ZrMn$_{2}$ intermetallic in Fd$\bar{3}$m, No. 227, on the lattice of ZrV2
functional: PBE
density of states within about 0.2 eV of the Fermi level: 1.135 states/eV per atom
spin polarisation near the Fermi level: 56.19 %
largest spin moment on one atom: 1.434 μB

Pd$_{6}$GeSi$_{2}$ in P$\bar{6}$, No. 174, at 9 GPa
functional: PBE
volume: 14.2 Å³ per atom

SbGa$_{4}$P$_{3}$As$_{2}$ in R3m, No. 160
functional: PET-OMat-S (machine-learned potential)
remark: without LO-TO splitting
highest zone-center phonon: 332 cm⁻¹

Al$_{2}$Ga$_{2}$SiO$_{8}$ in C2/m, No. 12
functional: PBE
electron effective mass: 0.37 electron masses

Ga$_{3}$InP$_{2}$As$_{2}$ in Pmm2, No. 25, -0.5% biaxial strain in the (001) plane
functional: BLYP
electron effective mass: 0.05 electron masses

lanthanum cobalt arsenide (LaCoAs$_{3}$) in C2/m, No. 12
functional: PBEsol
density of states within about 0.2 eV of the Fermi level: 0.538 states/eV per atom
spin polarisation near the Fermi level: -18.37 %
largest spin moment on one atom: 0.450 μB

Si$_{5}$C$_{3}$ in Cm, No. 8, -0.8% biaxial strain in the (001) plane
functional: GFN1-xTB (tight binding)
volume: 13.6 Å³ per atom

Al$_{2}$Ga$_{2}$NP$_{3}$ in Fmm2, No. 42
functional: PBE
calculated band gap: 1.11 eV

cadmium tin oxide (CdSnO$_{2}$) in P4/nmm, No. 129
functional: PBE+D3
remark: doubtful: it includes the strain energy of another functional's geometry
formation energy: -0.98 eV per atom

CdZn2Te3 in P3m1, -1% uniaxial strain along [1-100]
functional: LDA
hole mass (harmonic mean over directions): 0.186 m_e
energy relative to the unstrained cell: 0.468 meV/atom
uniaxial stress, positive in tension: -0.509 GPa

Nb2CuCo in P4/mmm
functional: MACE-MPA-0 (machine-learned potential)
elastic Debye temperature: 320.5 K

stannite SnZnCu$_{2}$Se$_{4}$, at 8 GPa
functional: PBEsol
calculated band gap: 0.00 eV
expt.: SnZnCu2Se4 (tetragonal (kesterite or stannite), I-4) at ambient pressure: band gap = 0.93 eV (300 K, spectroscopic ellipsometry)

ZrAlCN in P4/mmm, No. 123, -0.75% biaxial strain in the (001) plane
functional: LDA
density of states within about 0.2 eV of the Fermi level: 0.247 states/eV per atom

cobalt platinum nickel silicide (CoPtNi$_{2}$Si$_{4}$) in Pm, No. 6
functional: SevenNet-0 (machine-learned potential)
remark: without LO-TO splitting
highest zone-center phonon: 389 cm⁻¹

Ti$_{2}$La$_{2}$O$_{5}$Se in P4/mmm, No. 123
functional: PBEsol
lattice constant a: 3.987 Å
lattice constant c: 8.855 Å
density: 6.283 g/cm³
mean distance to the nearest neighbour: 2.168 Å

B2 AlPt in Pm$\bar{3}$m, No. 221, -1.5% biaxial strain in the (001) plane
functional: LDA
volume: 14.0 Å³ per atom

In6PAs3Sb2 in P3m1, +1.2% biaxial strain in the (0001) plane
functional: r2SCAN
density of states within about 0.4 eV of the Fermi level: 0.426 states/eV per atom
energy relative to the unstrained cell: 2.184 meV/atom
mean in-plane stress, positive in tension: 1.112 GPa

indium aluminum oxide (In$_{3}$AlO$_{6}$) in R3, No. 146
functional: PBE
static dielectric constant: 13.8

W2Sn2SSe7 in P3m1
functional: PBE
remark: doubtful: it includes the strain energy of another functional's geometry
formation energy: -0.17 eV per atom

zirconium cobalt germanide (Zr$_{4}$Co$_{7}$Ge$_{6}$) in Im$\bar{3}$m, No. 229, +0.5% uniaxial strain along [001]
functional: PBE
volume: 14.4 Å³ per atom

Zn$_{2}$Hg$_{2}$TeSe$_{3}$ in Fmm2, No. 42
functional: PBE
density: 6.541 g/cm³
mean distance to the nearest neighbour: 2.579 Å
lattice constant a: 8.546 Å
lattice constant b: 8.634 Å
lattice constant c: 12.34 Å
mean distance from the Hg site to its 4 nearest neighbours: 2.741 Å

Fe2Mn in I4/mmm
functional: PBEsol
remark: doubtful
density of states within about 0.2 eV of the Fermi level: 1.144 states/eV per atom
mean Fermi velocity: 3.231 10⁵ m/s
spin polarisation near the Fermi level: -10.57 %
largest spin moment on one atom: 1.496 μB

GaInO3 in Cm
functional: HSE06
calculated smallest direct gap: 2.776 eV
expt.: GaInO3 (β-Ga2O3 type, C2/m): band gap = 3.3 eV (approximate)

TiSnSe4 in P3m1, +2.25% uniaxial strain along [0001], other dimensions held
functional: PBE+D3(BJ)
energy relative to the unstrained cell: 1.132 meV/atom
uniaxial stress, positive in tension: 0.750 GPa

magnesium zinc telluride (MgZn$_{7}$Te$_{8}$) in Pm, No. 6, +1.6% uniaxial strain along [100]
functional: PBEsol
hole mass (harmonic mean over directions): 0.234 m_e
energy relative to the unstrained cell: 1.265 meV/atom
uniaxial stress, positive in tension: 0.931 GPa

CuMg$_{2}$PAs in P3m1, No. 156
functional: PET-OMAD-S (machine-learned potential)
bulk modulus: 66 GPa

barium calcium lead selenide (BaCa$_{2}$PbSe) in P4/mmm, No. 123
functional: PBE
density: 4.365 g/cm³
mean distance to the nearest neighbour: 3.078 Å
lattice constant a: 5.578 Å
lattice constant c: 6.158 Å
mean distance from the Se site to its 6 nearest neighbours: 2.886 Å

Hf2ZrNbO8 in Pmm2, +1.5% uniaxial strain along [100]
functional: PBE
calculated band gap: 0.00 eV

MnFePd3Ni3 in Pmmm, +1.6% uniaxial strain along [010]
functional: r2SCAN
longest distance from Mn to its first shell of neighbours: 2.764 Å
mean transverse strain: -0.555 %

GeSSe, 2D slab, +1.5% biaxial strain in its plane
functional: PBEsol
energy relative to the unstrained cell: 4.563 meV/atom
mean in-plane stress, positive in tension: 1.555 N/m

hafnium titanium oxide (Hf$_{3}$TiO$_{8}$) in Amm2, No. 38
functional: LDA
remark: doubtful
hole mass (harmonic mean over directions): 1.441 m_e

AlB$_{2}$N$_{3}$ in Fmm2, No. 42, at 1.5 GPa
functional: PBE
remark: doubtful
hole mass (harmonic mean over directions): 1.382 m_e